Computed values

formula	space group	system	functional	remark	result	experiment
BaUSi₂O₈	Cmcm	Va_{O}× (site 3 of 5), supercell of 24 atoms	PBEsol	-	mean outward NN displacement Δr around the defect 0.325 Å; largest displacement of a host atom 0.555 Å	-
Ni₃Cu₂Al (0001)	P-3m1	6.2 Å thin film	BEEF-vdW	doubtful	mean density of states in a window of roughly ±0.2 eV centred on EF 1.103 states/eV per atom	-
Sc2PdSi2	P4/mbm	-	r2SCAN	-	E_f -0.97 eV atom⁻¹	-
Y₃Au₂Zn	-	(110) surface slab, approximately 13 Å thick, with Cu on the outermost Au sites	HSE06	-	WF 3.32 eV	-
AgSnSiSe4	C2	-	PBEsol	-	mean density of states in a window of roughly ±0.4 eV centred on EF 0.353 states/eV per atom	-
SiTe	Cmc2₁	freestanding sheet, 1 layer thick	optPBE-vdW	-	ionization potential (IP) 4.62 eV	-
Ti₆RuCu₅	Cm	-	HSE06	-	mean density of states in a window of roughly ±0.4 eV centred on EF 0.524 states/eV per atom	-
Sb₂OSTe	C2/m	-	rev-vdW-DF2	-	volume per atom 24.6 Å³ per atom	-
hexagonal Laves phase ZrV₂	-	-	r2SCAN	-	volume per atom 16.4 Å³ per atom	ZrV2 (Fd-3m): volume = 17.01 Å³/atom (diffraction)
Ba₃Pd₂Ag₇	C2/m	-	PBEsol	-	mean density of states in a window of roughly ±0.4 eV centred on EF 0.455 states/eV per atom	-
CaSb₂F₁₂	-	freestanding sheet	HSE06	-	calculated largest energy gap near the Fermi level 7.539 eV; calculated energy separation between the highest filled and lowest empty states 7.539 eV	-
Pb₇F₁₂Cl₂	P-6	Va_{F}× (1-fold site), supercell of 42 atoms	DD-RSH-CAM	-	calculated largest energy gap near the Fermi level 3.702 eV; calculated energy separation between the highest filled and lowest empty states 1.943 eV; total spin moment per cell 1 μB; largest single-site spin moment (m_max) 0.143 μB	-
Zr₆MnSnPb	P-6	-	optPBE-vdW	-	volume per atom 22.0 Å³ per atom	-
PdSe₂	Pa-3	Re_{Pd}, substituted fraction x = 1/8	r2SCAN+SOC	-	mean density of states in a window of roughly ±0.4 eV centred on EF 0.540 states/eV per atom	-
Ti₅Ni₇	P-3m1	Al_{Ni} (12-fold site), substituted fraction x = 1/21	PBEsol	-	mean density of states in a window of roughly ±0.4 eV centred on EF 1.215 states/eV per atom	-
Ta₂RuPt	I4/mmm	-	r2SCAN	-	unit-cell parameter a 4.068 Å; unit-cell edge length c 7.697 Å; calculated density 17.16 g/cm³; mean NN distance 2.800 Å; shortest interatomic distance 2.800 Å	-